delafossite LaCuO2 (R-3m), -3% biaxial strain in the (11-20) plane by PET-MAD-S 1.6+D3(BJ) (machine-learned potential) => V/N 17.2 Å3/atom [expt.: unstrained LaCuO2 (R-3m): volume 18.10 Å³/atom (diffraction)]
Cd₄BeS₅ (I4̄m2) by AM05 (remark: doubtful: it includes the strain energy of another functional's geometry) => formation enthalpy -0.60 eV atom⁻¹
MgV₃N (Pm3̄m) by DFT-r2SCAN => mass per unit volume 4.955 g/cm³, mean NN distance 2.166 Å, unit-cell edge length a 4.001 Å, average V-site bond length (2 nearest neighbors) 2.001 Å
K₄WO₅ (I4), biaxial ε∥ = +2%, (110) plane by PET-OMat-S (machine-learned potential) => ΔE vs. the undeformed cell 0.562 meV atom⁻¹, average in-plane stress (σxx + σyy)/2 (tensile > 0) 0.325 GPa
Sn₂TiO₄ (P4₂/mbc) by DFT-r2SCAN => formation enthalpy -2.21 eV atom⁻¹
elemental chlorine (Cmce), +1.5% [100] uniaxial strain by rev-vdW-DF2 => me* 3.90 mₑ
SbB₄P₅ (R3m) by DFT-PBEsol => V/N 13.8 Å3/atom
ordered Ba₀.₅Ca₀.₅Zn (R3m) by DFT-PBEsol => ΘD (elastic) 160.2 K